In the lab, Ba4Bi3 (I-43d) shows a volume of 41.94 Å³/atom (diffraction).
Task: estimate the PBEsol result for Ba₄Bi₃ (I4̄3d, #220).
Answer: cell volume per atom 41.1 Å³/atom

Q: What does SevenNet-l3i5 (machine-learned potential) give for BaMn₂SnO₆ (P4/mmm, #123) (at 6 GPa)?
A: The cell volume per atom is 11.8 Å³/atom.

In experiments on NbSi2 (P6222), the volume is 14.60 Å³/atom (diffraction).
Q: What does CHGNet 0.3.0 (machine-learned potential) give for C54 niobium disilicide (Fddd, #70)?
A: The cell volume per atom is 14.7 Å³/atom.

Task: estimate the LDA result for SrPdO₂ (P4/mmm, #123).
Answer: cell volume per atom 13.4 Å³/atom

Task: estimate the PBEsol result for InGaAl₂Sb₄ (P3m1, #156) (-3% biaxial strain in the (0001) plane).
Answer: cell volume per atom 29.1 Å³/atom

Task: estimate the PBEsol result for Ta₂CoCu (P4/mmm, #123).
Answer: cell volume per atom 14.2 Å³/atom

Q: What does r2SCAN+D3(BJ) give for Cu₂ZnSnO₄ (P4mm, #99) (at 1.5 GPa)?
A: The cell volume per atom is 13.4 Å³/atom.

Q: What does PET-MAD-S 1.6 (machine-learned potential) give for Hf₃SnO₈ (Pmm2, #25)?
A: The cell volume per atom is 11.2 Å³/atom.

Task: estimate the GFN1-xTB (tight binding) result for GaAl2As3 (Imm2).
Answer: cell volume per atom 22.4 Å³/atom

Q: What does PBEsol give for Sr2ZrRuO6 (P4/mmm) (-1.5% uniaxial strain along [001])?
A: The cell volume per atom is 12.8 Å³/atom.

Task: estimate the PET-OMat-S (machine-learned potential) result for Fe₃CoPt₄ (C2/m, #12).
Answer: cell volume per atom 13.9 Å³/atom

Task: estimate the PBEsol result for HfZrSi₂O₈ (I4̄m2, #119).
Answer: cell volume per atom 10.8 Å³/atom

Q: What does PBE+U give for Cr₃NbO₇ (P1̄, #2)?
A: The cell volume per atom is 11.4 Å³/atom.

Task: estimate the PET-MAD-S 1.6 (machine-learned potential) result for Ag₅CuSn₂ (Pm, #6) (+1.6% biaxial strain in the (001) plane).
Answer: cell volume per atom 18.3 Å³/atom

Task: estimate the PET-MAD-S 1.6 (machine-learned potential) result for ordered Ta₀.₅Nb₀.₅N (C2, #5) (+1% biaxial strain in the (010) plane).
Answer: cell volume per atom 11.6 Å³/atom

Task: estimate the MACE-MPA-0+D3(BJ) (machine-learned potential) result for GeSiN₂O (Cc, #9) (-1% uniaxial strain along [010]).
Answer: cell volume per atom 12.8 Å³/atom

Task: estimate the r2SCAN result for La₅Sn₃ (P6₃/mcm, #193).
Answer: cell volume per atom 34.7 Å³/atom

Q: What does PBE give for ordered HfSi₀.₅Ge₀.₅ (Pmma, #51)?
A: The cell volume per atom is 20.5 Å³/atom.

As measured, unstrained Ge (Fd-3m) has a volume of 22.63 Å³/atom (diffraction).
Task: estimate the optB86b-vdW result for hexagonal-diamond Ge (P63/mmc) (-1.6% biaxial strain in the (10-10) plane).
Answer: cell volume per atom 23.4 Å³/atom

Q: What does LDA give for In₂GaAlP₄ (R3m, #160) (at 3 GPa)?
A: The cell volume per atom is 21.5 Å³/atom.

Task: estimate the r2SCAN result for Ta₂NbN₃ (P6̄2c, #190).
Answer: cell volume per atom 11.4 Å³/atom

Task: estimate the PBE+U result for BaMnGe₂O₇ (Cmcm, #63).
Answer: cell volume per atom 15.0 Å³/atom

Task: estimate the r2SCAN result for CdSnO3 (Pnma).
Answer: cell volume per atom 12.2 Å³/atom

Task: estimate the PBEsol result for WMoN₃F₃ (Cm, #8).
Answer: cell volume per atom 15.4 Å³/atom